Calculated properties

DFT-r2SCAN predicts that trigonal CN5Nb5V (P3m1) has a phonon-induced electrical resistivity parallel to the basal plane at room temperature of 19.54 uOhm cm, a phonon resistivity ρph parallel to c at room temperature of 83.84 uOhm cm, an electron-phonon interaction constant lambda of 0.203 and a mean free path le of conduction electrons at room temperature of 10.20 nm.
SevenNet-0 (machine-learned potential) predicts that trigonal Cd4Hg2S3Se3 (P3m1) has a heat of formation of -0.47 eV/atom.
SCAN predicts that Mg2HfZrPt4 (P4/mmm) has a density of states N(E) averaged over approximately EF ± 0.2 eV of 0.449 states/eV per atom.
DFT-HSE06 gives brookite (O2Ti) (uniaxial [001] strain of +1.6%) a theoretical minimum direct band gap of 3.894 eV. Experiment gives unstrained O2Ti (brookite, Pbca) a band gap of 3.2 eV.
DFT-HSE06 predicts that BaTiAs2O8 (C2/m) has a theoretical band gap of 4.39 eV.
DFT-PBEsol gives Mg4AuCu3 (P4/mmm) a theoretical band gap of 0.00 eV.
DFT-r2SCAN predicts that Rb2LiScF6 (Fm-3m) has a theoretical band gap of 7.51 eV.
SG4 gives InAl3P4 (P3m1) a heat of formation of -0.39 eV/atom.
rSCAN gives tetragonal LaRhSc (P4/nmm) a volume of 23.9 Å³ per atom.
r²SCAN+D4 gives orthorhombic AsAu3S4 (Pmn21) a volume of 24.0 Å³ per atom.
MACE-MPA-0 (machine-learned potential) gives rhombohedral CdPb6STe6 (R3m) ((0001) biaxial strain, ε = +1.5%) a volume of 33.7 Å³ per atom.
DFT-HSE06 predicts that Zr2Zn2Al3In (Fmmm) has a density of states N(E) averaged over approximately EF ± 0.4 eV of 0.212 states/eV per atom, a Hill-averaged shear modulus GH of 76.85 GPa, a Young's modulus (Voigt–Reuss–Hill average) of 185.4 GPa, a largest normal-mode wavenumber at the simulation cell's Brillouin-zone center of 326.3 cm⁻¹, a ZrZnAl2–ZrZnIn2 mixing energy (P4/mmm endmembers as reference) of 24.42 meV atom⁻¹ and a Voigt-Reuss-Hill Poisson ratio ν_VRH of 0.206.
DFT-HSE06 gives monoclinic CsO2Sb (C2/c) a theoretical band gap of 3.40 eV.
PET-OMAD-S (machine-learned potential) predicts that tetragonal CV4 (I41/amd) has a bulk modulus K of 230 GPa.
r²SCAN+SOC predicts that orthorhombic AlHf2N (Immm) has a volume of 15.7 Å³ per atom.
r²SCAN+rVV10 gives trigonal CrGa2S4 (P-3m1) (remark: without LO-TO splitting) a highest-frequency Γ mode without LO–TO splitting of 379 cm⁻¹.
DFT (LDA) gives hexagonal Al3CoNb3Si2 (P-62m) a heat of formation of -0.56 eV/atom.
DFT-HSE06 gives trigonal Ba2O9Sn2SrTi (P-3m1) a Debye temperature from elastic constants of 558.7 K.
DFT-HSE06 predicts that tetragonal Nb2Ta2W (I4mm) (remark: doubtful: it includes the strain energy of another functional's geometry) has a heat of formation of -0.02 eV/atom.
Stillinger-Weber (force field) predicts that rhombohedral CdSe2Te3Zn4 (R3m) (+2% uniaxial deformation along [1-100], cell otherwise fixed) (remark: without LO-TO splitting) has a highest-frequency Γ mode without LO–TO splitting of 306 cm⁻¹.
DFT (LDA) gives BaZn2P2 (P-3m1) a volume of 20.8 Å³ per atom. In the lab, BaZn2P2 (I4/mmm) shows a volume of 21.37 Å³/atom (diffraction).
MS0 predicts that orthorhombic PbSi5Sn2 (Cmm2) (with the lattice vectors of Sn2GeSi5) has a theoretical band gap of 0.00 eV.
r²SCAN+D3(BJ) predicts that cubic NaSbZn (F-43m) has a volume of 24.1 Å³ per atom. Experimentally, NaSbZn (P4/nmm) has a volume of 24.61 Å³/atom (diffraction).
r²SCAN+D3(BJ) predicts that TiPtSSe3 (Pm) (+0.75% biaxial strain in the (100) plane) has a maximum first-shell bond length around titanium of 2.674 Å and a relative change in the (100) interplanar spacing of -0.757 %.
DFT-r2SCAN predicts that B4PAsSb2 (Amm2) has an effective mass of electrons of 0.32 m_e.
PET-OMAD-S (machine-learned potential) predicts that TiNb2Ir9 (P-3m1) has a Hill-averaged shear modulus GH of 188.1 GPa, a Young's modulus (Voigt–Reuss–Hill average) of 465.3 GPa, a largest normal-mode wavenumber at the simulation cell's Brillouin-zone center of 234.5 cm⁻¹, a TiIr3–NbIr3 mixing energy (Pm-3m endmembers as reference) of -7.457 meV atom⁻¹, a Voigt-Reuss-Hill Poisson ratio ν_VRH of 0.236 and a polycrystalline longitudinal sound velocity of 5.383 km/s.
r²SCAN+D3(BJ)-ATM predicts that hexagonal LiNbO2 (P63/mmc) (uniaxial [11-20] strain of -3%) has a volume of 9.3 Å³ per atom. Measurements on unstrained LiNbO2 (P63/mmc) find a volume of 9.66 Å³/atom (diffraction).
vdW-DF2 gives NbTaC (P21/m) a heat of formation of -0.54 eV/atom.
SevenNet-l3i5+D3(BJ) (machine-learned potential) gives monoclinic Mg3O2S2Zn (C2) a heat of formation of -1.78 eV/atom.
DFT-r2SCAN predicts that ZrTe (P63mc) has a volume of 28.8 Å³ per atom. In experiments on ZrTe (P-6m2), the volume is 23.68 Å³/atom (diffraction).
DFT-PBEsol gives monoclinic As4Ba3Be2Sr (Cm) a density of states N(E) averaged over approximately EF ± 0.4 eV of 0.140 states/eV per atom, a largest normal-mode wavenumber at the simulation cell's Brillouin-zone center of 508.2 cm⁻¹ and a Sr2BeAs2–Ba2BeAs2 mixing energy (Cmc21 endmembers as reference) of 7.133 meV atom⁻¹.
DFT (LDA) gives rhombohedral AuBiS2 (R-3m) ((0001) biaxial strain, ε = +1.5%) a minimum optical phonon frequency ω_min at the Γ point (imaginary modes negative) of 44.62 cm⁻¹.